First-principles data

[Boltzmann equation in PET-OMat, on a structure that the potential relaxed and DFT didn't] tetragonal perovskite PbVO₃, temperature: 300 (remark: without scattering by spins): direction-averaged lattice thermal conductivity at 300 K from the phonon BTE with a machine-learning interatomic potential = 6.47 W m⁻¹ K⁻¹, highest principal lattice thermal conductivity at 300 K from the Peierls–Boltzmann equation with a machine-learned force field = 8.02 W m⁻¹ K⁻¹, LTC in the most thermally resistive direction at 300 K from the phonon Boltzmann equation with MLIP force constants = 3.39 W m⁻¹ K⁻¹, lattice thermal conductivity anisotropy ratio κ_max/κ_min at 300 K (BTE, machine-learned potential) = 2.36, isotopically pure mean κ_L at 300 K (MLIP, BTE) = 6.49 W m⁻¹ K⁻¹, lattice contribution to the a-axis thermal conductivity at 300 K (MLFF + BTE) = 8.02 W m⁻¹ K⁻¹
[Boltzmann equation in PET-OMAD, on a structure that the potential relaxed and DFT didn't] HfNF (space group P21/c), temperature: 300: direction-averaged lattice thermal conductivity at 300 K from the phonon BTE with a machine-learning interatomic potential = 6.11 W m⁻¹ K⁻¹, highest principal lattice thermal conductivity at 300 K from the Peierls–Boltzmann equation with a machine-learned force field = 8.13 W m⁻¹ K⁻¹, LTC in the most thermally resistive direction at 300 K from the phonon Boltzmann equation with MLIP force constants = 3.65 W m⁻¹ K⁻¹, lattice thermal conductivity anisotropy ratio κ_max/κ_min at 300 K (BTE, machine-learned potential) = 2.23, isotopically pure mean κ_L at 300 K (MLIP, BTE) = 6.13 W m⁻¹ K⁻¹, phonon ⟨Γ/ω⟩ at 300 K (MLIP, BTE) = 2.64 %
[Boltzmann equation in PET-MAD, on a structure that the potential relaxed and DFT didn't] Sc₆WO₁₂ (scandium tungsten oxide) (space group R3̄), temperature: 300: direction-averaged lattice thermal conductivity at 300 K from the phonon BTE with a machine-learning interatomic potential = 5.23 W m⁻¹ K⁻¹, highest principal lattice thermal conductivity at 300 K from the Peierls–Boltzmann equation with a machine-learned force field = 6.70 W m⁻¹ K⁻¹, LTC in the most thermally resistive direction at 300 K from the phonon Boltzmann equation with MLIP force constants = 4.49 W m⁻¹ K⁻¹, lattice thermal conductivity anisotropy ratio κ_max/κ_min at 300 K (BTE, machine-learned potential) = 1.49, isotopically pure mean κ_L at 300 K (MLIP, BTE) = 5.23 W m⁻¹ K⁻¹, phonon ⟨Γ/ω⟩ at 300 K (MLIP, BTE) = 2.69 %
[Boltzmann equation in PET-MAD, on a structure that the potential relaxed and DFT didn't] AgInTe₂ (silver indium telluride) (space group I4̄2d), temperature: 300: direction-averaged lattice thermal conductivity at 300 K from the phonon BTE with a machine-learning interatomic potential = 1.74 W m⁻¹ K⁻¹, highest principal lattice thermal conductivity at 300 K from the Peierls–Boltzmann equation with a machine-learned force field = 1.78 W m⁻¹ K⁻¹, LTC in the most thermally resistive direction at 300 K from the phonon Boltzmann equation with MLIP force constants = 1.72 W m⁻¹ K⁻¹, lattice thermal conductivity anisotropy ratio κ_max/κ_min at 300 K (BTE, machine-learned potential) = 1.03, isotopically pure mean κ_L at 300 K (MLIP, BTE) = 1.74 W m⁻¹ K⁻¹, phonon ⟨Γ/ω⟩ at 300 K (MLIP, BTE) = 5.70 %; vs observed: thermal conductivity 1.57 W/(m K) (polycrystal, 295 K, less the electrons' part, laser flash)
[Boltzmann equation in PET-MAD, on a structure that the potential relaxed and DFT didn't] pyrite-type MgTe₂ (space group Pa3̄), temperature: 300: direction-averaged lattice thermal conductivity at 300 K from the phonon BTE with a machine-learning interatomic potential = 4.76 W m⁻¹ K⁻¹, highest principal lattice thermal conductivity at 300 K from the Peierls–Boltzmann equation with a machine-learned force field = 4.76 W m⁻¹ K⁻¹, LTC in the most thermally resistive direction at 300 K from the phonon Boltzmann equation with MLIP force constants = 4.76 W m⁻¹ K⁻¹, lattice thermal conductivity anisotropy ratio κ_max/κ_min at 300 K (BTE, machine-learned potential) = 1.00, isotopically pure mean κ_L at 300 K (MLIP, BTE) = 5.33 W m⁻¹ K⁻¹, phonon ⟨Γ/ω⟩ at 300 K (MLIP, BTE) = 1.50 %
[Boltzmann equation in PET-MAD, on a structure that the potential relaxed and DFT didn't] Y₂ZrO₅ (yttrium zirconium oxide) (space group Pnma), temperature: 300: direction-averaged lattice thermal conductivity at 300 K from the phonon BTE with a machine-learning interatomic potential = 6.84 W m⁻¹ K⁻¹, highest principal lattice thermal conductivity at 300 K from the Peierls–Boltzmann equation with a machine-learned force field = 8.51 W m⁻¹ K⁻¹, LTC in the most thermally resistive direction at 300 K from the phonon Boltzmann equation with MLIP force constants = 5.32 W m⁻¹ K⁻¹, lattice thermal conductivity anisotropy ratio κ_max/κ_min at 300 K (BTE, machine-learned potential) = 1.60, isotopically pure mean κ_L at 300 K (MLIP, BTE) = 6.86 W m⁻¹ K⁻¹, phonon ⟨Γ/ω⟩ at 300 K (MLIP, BTE) = 1.98 %
[Boltzmann equation in PET-MAD, on a structure that the potential relaxed and DFT didn't] SrGeTeO₆ (space group P312), temperature: 300: direction-averaged lattice thermal conductivity at 300 K from the phonon BTE with a machine-learning interatomic potential = 9.46 W m⁻¹ K⁻¹, highest principal lattice thermal conductivity at 300 K from the Peierls–Boltzmann equation with a machine-learned force field = 11.47 W m⁻¹ K⁻¹, LTC in the most thermally resistive direction at 300 K from the phonon Boltzmann equation with MLIP force constants = 5.46 W m⁻¹ K⁻¹, lattice thermal conductivity anisotropy ratio κ_max/κ_min at 300 K (BTE, machine-learned potential) = 2.10, isotopically pure mean κ_L at 300 K (MLIP, BTE) = 9.64 W m⁻¹ K⁻¹, phonon ⟨Γ/ω⟩ at 300 K (MLIP, BTE) = 1.10 %
[Boltzmann equation in PET-MAD, on a structure that the potential relaxed and DFT didn't] AlRhO3 (space group P21/m), temperature: 300: direction-averaged lattice thermal conductivity at 300 K from the phonon BTE with a machine-learning interatomic potential = 31.27 W m⁻¹ K⁻¹, highest principal lattice thermal conductivity at 300 K from the Peierls–Boltzmann equation with a machine-learned force field = 50.59 W m⁻¹ K⁻¹, LTC in the most thermally resistive direction at 300 K from the phonon Boltzmann equation with MLIP force constants = 19.96 W m⁻¹ K⁻¹, lattice thermal conductivity anisotropy ratio κ_max/κ_min at 300 K (BTE, machine-learned potential) = 2.53, isotopically pure mean κ_L at 300 K (MLIP, BTE) = 31.30 W m⁻¹ K⁻¹, phonon ⟨Γ/ω⟩ at 300 K (MLIP, BTE) = 1.11 %
[Boltzmann equation in PET-OMat, on a structure that the potential relaxed and DFT didn't] MgMn₂(PO₄)₂ (space group P1̄), temperature: 300 (remark: without scattering by spins): direction-averaged lattice thermal conductivity at 300 K from the phonon BTE with a machine-learning interatomic potential = 3.52 W m⁻¹ K⁻¹, highest principal lattice thermal conductivity at 300 K from the Peierls–Boltzmann equation with a machine-learned force field = 4.19 W m⁻¹ K⁻¹, LTC in the most thermally resistive direction at 300 K from the phonon Boltzmann equation with MLIP force constants = 2.71 W m⁻¹ K⁻¹, lattice thermal conductivity anisotropy ratio κ_max/κ_min at 300 K (BTE, machine-learned potential) = 1.54, isotopically pure mean κ_L at 300 K (MLIP, BTE) = 3.53 W m⁻¹ K⁻¹, lattice contribution to the a-axis thermal conductivity at 300 K (MLFF + BTE) = 3.81 W m⁻¹ K⁻¹
[Boltzmann equation in PET-OMat, on a structure that the potential relaxed and DFT didn't] PrZnSbO (space group P4/nmm), temperature: 300: direction-averaged lattice thermal conductivity at 300 K from the phonon BTE with a machine-learning interatomic potential = 2.32 W m⁻¹ K⁻¹, highest principal lattice thermal conductivity at 300 K from the Peierls–Boltzmann equation with a machine-learned force field = 3.08 W m⁻¹ K⁻¹, LTC in the most thermally resistive direction at 300 K from the phonon Boltzmann equation with MLIP force constants = 0.78 W m⁻¹ K⁻¹, lattice thermal conductivity anisotropy ratio κ_max/κ_min at 300 K (BTE, machine-learned potential) = 3.96, isotopically pure mean κ_L at 300 K (MLIP, BTE) = 2.32 W m⁻¹ K⁻¹, phonon ⟨Γ/ω⟩ at 300 K (MLIP, BTE) = 3.66 %
[Boltzmann equation in PET-MAD, on a structure that the potential relaxed and DFT didn't] Li3BiS3 (space group R-3), temperature: 300: direction-averaged lattice thermal conductivity at 300 K from the phonon BTE with a machine-learning interatomic potential = 1.73 W m⁻¹ K⁻¹, highest principal lattice thermal conductivity at 300 K from the Peierls–Boltzmann equation with a machine-learned force field = 1.73 W m⁻¹ K⁻¹, LTC in the most thermally resistive direction at 300 K from the phonon Boltzmann equation with MLIP force constants = 1.72 W m⁻¹ K⁻¹, lattice thermal conductivity anisotropy ratio κ_max/κ_min at 300 K (BTE, machine-learned potential) = 1.01, isotopically pure mean κ_L at 300 K (MLIP, BTE) = 1.74 W m⁻¹ K⁻¹, phonon ⟨Γ/ω⟩ at 300 K (MLIP, BTE) = 3.70 %
[Boltzmann equation in PET-MAD, on a structure that the potential relaxed and DFT didn't] Ca₄ZnO₅ (calcium zinc oxide) (space group R3̄m), temperature: 300: direction-averaged lattice thermal conductivity at 300 K from the phonon BTE with a machine-learning interatomic potential = 2.73 W m⁻¹ K⁻¹, highest principal lattice thermal conductivity at 300 K from the Peierls–Boltzmann equation with a machine-learned force field = 3.29 W m⁻¹ K⁻¹, LTC in the most thermally resistive direction at 300 K from the phonon Boltzmann equation with MLIP force constants = 1.60 W m⁻¹ K⁻¹, lattice thermal conductivity anisotropy ratio κ_max/κ_min at 300 K (BTE, machine-learned potential) = 2.06, isotopically pure mean κ_L at 300 K (MLIP, BTE) = 2.75 W m⁻¹ K⁻¹, phonon ⟨Γ/ω⟩ at 300 K (MLIP, BTE) = 7.80 %
[Boltzmann equation in PET-MAD, on a structure that the potential relaxed and DFT didn't] Sn₃Te₄ (tin telluride) (space group R3̄m), temperature: 300 (remark: without scattering by electrons; metallic, and in good metals electrons carry most of the heat; the lattice part leaves out scattering by electrons, so may be too high): direction-averaged lattice thermal conductivity at 300 K from the phonon BTE with a machine-learning interatomic potential = 1.74 W m⁻¹ K⁻¹, highest principal lattice thermal conductivity at 300 K from the Peierls–Boltzmann equation with a machine-learned force field = 2.41 W m⁻¹ K⁻¹, LTC in the most thermally resistive direction at 300 K from the phonon Boltzmann equation with MLIP force constants = 0.39 W m⁻¹ K⁻¹, lattice thermal conductivity anisotropy ratio κ_max/κ_min at 300 K (BTE, machine-learned potential) = 6.10, isotopically pure mean κ_L at 300 K (MLIP, BTE) = 1.76 W m⁻¹ K⁻¹, lattice contribution to the a-axis thermal conductivity at 300 K (MLFF + BTE) = 2.41 W m⁻¹ K⁻¹
[Boltzmann equation in PET-MAD, on a structure that the potential relaxed and DFT didn't] PbO2 (space group P42/mnm), temperature: 300: direction-averaged lattice thermal conductivity at 300 K from the phonon BTE with a machine-learning interatomic potential = 13.22 W m⁻¹ K⁻¹, highest principal lattice thermal conductivity at 300 K from the Peierls–Boltzmann equation with a machine-learned force field = 15.64 W m⁻¹ K⁻¹, LTC in the most thermally resistive direction at 300 K from the phonon Boltzmann equation with MLIP force constants = 12.00 W m⁻¹ K⁻¹, lattice thermal conductivity anisotropy ratio κ_max/κ_min at 300 K (BTE, machine-learned potential) = 1.30, isotopically pure mean κ_L at 300 K (MLIP, BTE) = 13.24 W m⁻¹ K⁻¹, phonon ⟨Γ/ω⟩ at 300 K (MLIP, BTE) = 1.86 %
[Boltzmann equation in PET-MAD, on a structure that the potential relaxed and DFT didn't] α-Ga₄GeO₈ (space group C2/m), temperature: 300, grain: 20: direction-averaged lattice thermal conductivity at 300 K from the phonon BTE with a machine-learning interatomic potential = 14.97 W m⁻¹ K⁻¹, highest principal lattice thermal conductivity at 300 K from the Peierls–Boltzmann equation with a machine-learned force field = 22.27 W m⁻¹ K⁻¹, LTC in the most thermally resistive direction at 300 K from the phonon Boltzmann equation with MLIP force constants = 8.90 W m⁻¹ K⁻¹, lattice thermal conductivity anisotropy ratio κ_max/κ_min at 300 K (BTE, machine-learned potential) = 2.50, isotopically pure mean κ_L at 300 K (MLIP, BTE) = 15.15 W m⁻¹ K⁻¹, phonon ⟨Γ/ω⟩ at 300 K (MLIP, BTE) = 1.43 %
[Boltzmann equation in PET-MAD, on a structure that the potential relaxed and DFT didn't] CdTe (space group F-43m), temperature: 300: direction-averaged lattice thermal conductivity at 300 K from the phonon BTE with a machine-learning interatomic potential = 5.54 W m⁻¹ K⁻¹, highest principal lattice thermal conductivity at 300 K from the Peierls–Boltzmann equation with a machine-learned force field = 5.54 W m⁻¹ K⁻¹, LTC in the most thermally resistive direction at 300 K from the phonon Boltzmann equation with MLIP force constants = 5.54 W m⁻¹ K⁻¹, lattice thermal conductivity anisotropy ratio κ_max/κ_min at 300 K (BTE, machine-learned potential) = 1.00, isotopically pure mean κ_L at 300 K (MLIP, BTE) = 5.67 W m⁻¹ K⁻¹, phonon ⟨Γ/ω⟩ at 300 K (MLIP, BTE) = 3.13 %; vs observed: thermal conductivity 7.5 W/(m K) (300 K)
[Boltzmann equation in PET-OMat, on a structure that the potential relaxed and DFT didn't] FeBO₃ (space group R3̄c), temperature: 300: direction-averaged lattice thermal conductivity at 300 K from the phonon BTE with a machine-learning interatomic potential = 16.18 W m⁻¹ K⁻¹, highest principal lattice thermal conductivity at 300 K from the Peierls–Boltzmann equation with a machine-learned force field = 16.76 W m⁻¹ K⁻¹, LTC in the most thermally resistive direction at 300 K from the phonon Boltzmann equation with MLIP force constants = 15.90 W m⁻¹ K⁻¹, lattice thermal conductivity anisotropy ratio κ_max/κ_min at 300 K (BTE, machine-learned potential) = 1.05, isotopically pure mean κ_L at 300 K (MLIP, BTE) = 16.40 W m⁻¹ K⁻¹, phonon ⟨Γ/ω⟩ at 300 K (MLIP, BTE) = 0.99 %
[Boltzmann equation in PET-OMat, on a structure that the potential relaxed and DFT didn't] EuY₂O₄ (europium yttrium oxide) (space group Pnma), temperature: 300, grain: 20: direction-averaged lattice thermal conductivity at 300 K from the phonon BTE with a machine-learning interatomic potential = 2.93 W m⁻¹ K⁻¹, highest principal lattice thermal conductivity at 300 K from the Peierls–Boltzmann equation with a machine-learned force field = 5.06 W m⁻¹ K⁻¹, LTC in the most thermally resistive direction at 300 K from the phonon Boltzmann equation with MLIP force constants = 1.79 W m⁻¹ K⁻¹, lattice thermal conductivity anisotropy ratio κ_max/κ_min at 300 K (BTE, machine-learned potential) = 2.83, isotopically pure mean κ_L at 300 K (MLIP, BTE) = 2.93 W m⁻¹ K⁻¹, phonon ⟨Γ/ω⟩ at 300 K (MLIP, BTE) = 2.99 %
[Boltzmann equation in PET-MAD, on a structure that the potential relaxed and DFT didn't] α-SrSiO₃, temperature: 300: direction-averaged lattice thermal conductivity at 300 K from the phonon BTE with a machine-learning interatomic potential = 2.55 W m⁻¹ K⁻¹, highest principal lattice thermal conductivity at 300 K from the Peierls–Boltzmann equation with a machine-learned force field = 2.82 W m⁻¹ K⁻¹, LTC in the most thermally resistive direction at 300 K from the phonon Boltzmann equation with MLIP force constants = 2.41 W m⁻¹ K⁻¹, lattice thermal conductivity anisotropy ratio κ_max/κ_min at 300 K (BTE, machine-learned potential) = 1.17, isotopically pure mean κ_L at 300 K (MLIP, BTE) = 2.56 W m⁻¹ K⁻¹, phonon ⟨Γ/ω⟩ at 300 K (MLIP, BTE) = 2.23 %
[Boltzmann equation in PET-OMat, on a structure that the potential relaxed and DFT didn't] Mn₃WO₆ (manganese tungsten oxide) (space group R3̄), temperature: 300 (remark: without scattering by spins): direction-averaged lattice thermal conductivity at 300 K from the phonon BTE with a machine-learning interatomic potential = 1.96 W m⁻¹ K⁻¹, highest principal lattice thermal conductivity at 300 K from the Peierls–Boltzmann equation with a machine-learned force field = 2.00 W m⁻¹ K⁻¹, LTC in the most thermally resistive direction at 300 K from the phonon Boltzmann equation with MLIP force constants = 1.88 W m⁻¹ K⁻¹, lattice thermal conductivity anisotropy ratio κ_max/κ_min at 300 K (BTE, machine-learned potential) = 1.07, isotopically pure mean κ_L at 300 K (MLIP, BTE) = 1.96 W m⁻¹ K⁻¹, lattice contribution to the a-axis thermal conductivity at 300 K (MLFF + BTE) = 2.00 W m⁻¹ K⁻¹
[Boltzmann equation in PET-MAD, on a structure that the potential relaxed and DFT didn't] AlGeO₃ (space group P3̄1m), temperature: 300: direction-averaged lattice thermal conductivity at 300 K from the phonon BTE with a machine-learning interatomic potential = 42.02 W m⁻¹ K⁻¹, highest principal lattice thermal conductivity at 300 K from the Peierls–Boltzmann equation with a machine-learned force field = 51.30 W m⁻¹ K⁻¹, LTC in the most thermally resistive direction at 300 K from the phonon Boltzmann equation with MLIP force constants = 23.47 W m⁻¹ K⁻¹, lattice thermal conductivity anisotropy ratio κ_max/κ_min at 300 K (BTE, machine-learned potential) = 2.19, isotopically pure mean κ_L at 300 K (MLIP, BTE) = 43.49 W m⁻¹ K⁻¹, phonon ⟨Γ/ω⟩ at 300 K (MLIP, BTE) = 0.68 %
[Boltzmann equation in PET-MAD, on a structure that the potential relaxed and DFT didn't] La3ScO6 (space group Ia-3), temperature: 300: direction-averaged lattice thermal conductivity at 300 K from the phonon BTE with a machine-learning interatomic potential = 3.12 W m⁻¹ K⁻¹, highest principal lattice thermal conductivity at 300 K from the Peierls–Boltzmann equation with a machine-learned force field = 3.12 W m⁻¹ K⁻¹, LTC in the most thermally resistive direction at 300 K from the phonon Boltzmann equation with MLIP force constants = 3.12 W m⁻¹ K⁻¹, lattice thermal conductivity anisotropy ratio κ_max/κ_min at 300 K (BTE, machine-learned potential) = 1.00, isotopically pure mean κ_L at 300 K (MLIP, BTE) = 3.12 W m⁻¹ K⁻¹, phonon ⟨Γ/ω⟩ at 300 K (MLIP, BTE) = 3.71 %
[Boltzmann equation in PET-OMat, on a structure that the potential relaxed and DFT didn't] PmZnAsO (space group P4/nmm), temperature: 300: direction-averaged lattice thermal conductivity at 300 K from the phonon BTE with a machine-learning interatomic potential = 4.55 W m⁻¹ K⁻¹, highest principal lattice thermal conductivity at 300 K from the Peierls–Boltzmann equation with a machine-learned force field = 5.68 W m⁻¹ K⁻¹, LTC in the most thermally resistive direction at 300 K from the phonon Boltzmann equation with MLIP force constants = 2.28 W m⁻¹ K⁻¹, lattice thermal conductivity anisotropy ratio κ_max/κ_min at 300 K (BTE, machine-learned potential) = 2.50, isotopically pure mean κ_L at 300 K (MLIP, BTE) = 4.57 W m⁻¹ K⁻¹, phonon ⟨Γ/ω⟩ at 300 K (MLIP, BTE) = 2.63 %
[Boltzmann equation in PET-MAD, on a structure that the potential relaxed and DFT didn't] Al₂CO (space group Pna2₁), temperature: 300: direction-averaged lattice thermal conductivity at 300 K from the phonon BTE with a machine-learning interatomic potential = 25.44 W m⁻¹ K⁻¹, highest principal lattice thermal conductivity at 300 K from the Peierls–Boltzmann equation with a machine-learned force field = 27.44 W m⁻¹ K⁻¹, LTC in the most thermally resistive direction at 300 K from the phonon Boltzmann equation with MLIP force constants = 21.69 W m⁻¹ K⁻¹, lattice thermal conductivity anisotropy ratio κ_max/κ_min at 300 K (BTE, machine-learned potential) = 1.27, isotopically pure mean κ_L at 300 K (MLIP, BTE) = 25.49 W m⁻¹ K⁻¹, phonon ⟨Γ/ω⟩ at 300 K (MLIP, BTE) = 0.80 %
[Boltzmann equation in PET-OMat, on a structure that the potential relaxed and DFT didn't] GdSbTe3 (space group R3m), temperature: 300 (remark: without scattering by spins): direction-averaged lattice thermal conductivity at 300 K from the phonon BTE with a machine-learning interatomic potential = 1.91 W m⁻¹ K⁻¹, highest principal lattice thermal conductivity at 300 K from the Peierls–Boltzmann equation with a machine-learned force field = 2.60 W m⁻¹ K⁻¹, LTC in the most thermally resistive direction at 300 K from the phonon Boltzmann equation with MLIP force constants = 0.53 W m⁻¹ K⁻¹, lattice thermal conductivity anisotropy ratio κ_max/κ_min at 300 K (BTE, machine-learned potential) = 4.93, isotopically pure mean κ_L at 300 K (MLIP, BTE) = 1.93 W m⁻¹ K⁻¹, lattice contribution to the a-axis thermal conductivity at 300 K (MLFF + BTE) = 2.60 W m⁻¹ K⁻¹
[Boltzmann equation in PET-OMat, on a structure that the potential relaxed and DFT didn't] Mn3Ga4P6O24 (space group P-1), temperature: 300: direction-averaged lattice thermal conductivity at 300 K from the phonon BTE with a machine-learning interatomic potential = 1.32 W m⁻¹ K⁻¹, highest principal lattice thermal conductivity at 300 K from the Peierls–Boltzmann equation with a machine-learned force field = 1.71 W m⁻¹ K⁻¹, LTC in the most thermally resistive direction at 300 K from the phonon Boltzmann equation with MLIP force constants = 0.96 W m⁻¹ K⁻¹, lattice thermal conductivity anisotropy ratio κ_max/κ_min at 300 K (BTE, machine-learned potential) = 1.78, isotopically pure mean κ_L at 300 K (MLIP, BTE) = 1.32 W m⁻¹ K⁻¹, phonon ⟨Γ/ω⟩ at 300 K (MLIP, BTE) = 3.73 %
[Boltzmann equation in PET-OMat, on a structure that the potential relaxed and DFT didn't] CuTiO₃ (copper titanium oxide) (space group P1̄), temperature: 300 (remark: without scattering by spins): direction-averaged lattice thermal conductivity at 300 K from the phonon BTE with a machine-learning interatomic potential = 8.03 W m⁻¹ K⁻¹, isotopically pure mean κ_L at 300 K (MLIP, BTE) = 8.07 W m⁻¹ K⁻¹
[Boltzmann equation in PET-MAD, on a structure that the potential relaxed and DFT didn't] K₂SrCdSb₂ (potassium strontium cadmium antimonide) (space group Pmc2₁), temperature: 300: direction-averaged lattice thermal conductivity at 300 K from the phonon BTE with a machine-learning interatomic potential = 0.79 W m⁻¹ K⁻¹, highest principal lattice thermal conductivity at 300 K from the Peierls–Boltzmann equation with a machine-learned force field = 1.02 W m⁻¹ K⁻¹, LTC in the most thermally resistive direction at 300 K from the phonon Boltzmann equation with MLIP force constants = 0.56 W m⁻¹ K⁻¹, lattice thermal conductivity anisotropy ratio κ_max/κ_min at 300 K (BTE, machine-learned potential) = 1.83, isotopically pure mean κ_L at 300 K (MLIP, BTE) = 0.79 W m⁻¹ K⁻¹, phonon ⟨Γ/ω⟩ at 300 K (MLIP, BTE) = 2.82 %
[Boltzmann equation in PET-MAD, on a structure that the potential relaxed and DFT didn't] BaSn2P2 (space group R-3m), temperature: 300: direction-averaged lattice thermal conductivity at 300 K from the phonon BTE with a machine-learning interatomic potential = 6.06 W m⁻¹ K⁻¹, highest principal lattice thermal conductivity at 300 K from the Peierls–Boltzmann equation with a machine-learned force field = 7.43 W m⁻¹ K⁻¹, LTC in the most thermally resistive direction at 300 K from the phonon Boltzmann equation with MLIP force constants = 3.32 W m⁻¹ K⁻¹, lattice thermal conductivity anisotropy ratio κ_max/κ_min at 300 K (BTE, machine-learned potential) = 2.24, isotopically pure mean κ_L at 300 K (MLIP, BTE) = 6.58 W m⁻¹ K⁻¹, phonon ⟨Γ/ω⟩ at 300 K (MLIP, BTE) = 0.78 %
[Boltzmann equation in PET-MAD, on a structure that the potential relaxed and DFT didn't] AgZnInTe₃ (silver zinc indium telluride) (space group Cm), temperature: 300, grain: 20: direction-averaged lattice thermal conductivity at 300 K from the phonon BTE with a machine-learning interatomic potential = 2.87 W m⁻¹ K⁻¹, highest principal lattice thermal conductivity at 300 K from the Peierls–Boltzmann equation with a machine-learned force field = 2.95 W m⁻¹ K⁻¹, LTC in the most thermally resistive direction at 300 K from the phonon Boltzmann equation with MLIP force constants = 2.75 W m⁻¹ K⁻¹, lattice thermal conductivity anisotropy ratio κ_max/κ_min at 300 K (BTE, machine-learned potential) = 1.07, isotopically pure mean κ_L at 300 K (MLIP, BTE) = 2.89 W m⁻¹ K⁻¹, phonon ⟨Γ/ω⟩ at 300 K (MLIP, BTE) = 2.51 %
[Boltzmann equation in PET-MAD, on a structure that the potential relaxed and DFT didn't] SrGaAsO (space group P6₃mc), temperature: 300: direction-averaged lattice thermal conductivity at 300 K from the phonon BTE with a machine-learning interatomic potential = 7.79 W m⁻¹ K⁻¹, highest principal lattice thermal conductivity at 300 K from the Peierls–Boltzmann equation with a machine-learned force field = 9.13 W m⁻¹ K⁻¹, LTC in the most thermally resistive direction at 300 K from the phonon Boltzmann equation with MLIP force constants = 5.10 W m⁻¹ K⁻¹, lattice thermal conductivity anisotropy ratio κ_max/κ_min at 300 K (BTE, machine-learned potential) = 1.79, isotopically pure mean κ_L at 300 K (MLIP, BTE) = 7.87 W m⁻¹ K⁻¹, phonon ⟨Γ/ω⟩ at 300 K (MLIP, BTE) = 0.97 %
[Boltzmann equation in PET-MAD, on a structure that the potential relaxed and DFT didn't] Be₂PN₃ (space group Cmc2₁), temperature: 300: direction-averaged lattice thermal conductivity at 300 K from the phonon BTE with a machine-learning interatomic potential = 111.15 W m⁻¹ K⁻¹, highest principal lattice thermal conductivity at 300 K from the Peierls–Boltzmann equation with a machine-learned force field = 136.27 W m⁻¹ K⁻¹, LTC in the most thermally resistive direction at 300 K from the phonon Boltzmann equation with MLIP force constants = 87.87 W m⁻¹ K⁻¹, lattice thermal conductivity anisotropy ratio κ_max/κ_min at 300 K (BTE, machine-learned potential) = 1.55, isotopically pure mean κ_L at 300 K (MLIP, BTE) = 111.34 W m⁻¹ K⁻¹, phonon ⟨Γ/ω⟩ at 300 K (MLIP, BTE) = 0.21 %